When InLuPt (#189) is calculated with DFT (r2SCAN), the shear modulus is 36 GPa and the Young's modulus of elasticity is 98 GPa.
When Ni3SiW2 Laves phase is calculated with DFT (r2SCAN), the shear modulus is 160 GPa and the Young's modulus of elasticity is 405 GPa.
We ran r2SCAN+U+rVV10 on F2Ni14O13 (#71) and found that its shear modulus is 95 GPa and its Young's modulus of elasticity is 243 GPa.
When FeTaO4 (P-1) is calculated with r2SCAN+U+rVV10, the shear modulus is 76.9 GPa and the Young's modulus of elasticity is 203 GPa.
We ran r2SCAN+U on Fe2GaO6V (#146) and found that its shear modulus is 88 GPa and its Young's modulus of elasticity is 233 GPa.
We ran r2SCAN+U on cupric oxide (#142) and found that its shear modulus is 63 GPa and its Young's modulus of elasticity is 168 GPa. Measurements on CuO (C2/c) find a shear modulus of 47 GPa (polycrystal, measured elastic data extrapolated to full density) and a Young's modulus of 125 GPa (polycrystal, measured elastic data extrapolated to full density).
We ran r2SCAN+rVV10 on Ba2Zn4Mn2As2Te5 (I-4m2) and found that its shear modulus is 24 GPa and its Young's modulus of elasticity is 63 GPa.
When Ca3O12Se3 (#1) is calculated with DFT (r2SCAN), the shear modulus is 21 GPa and the Young's modulus of elasticity is 52 GPa.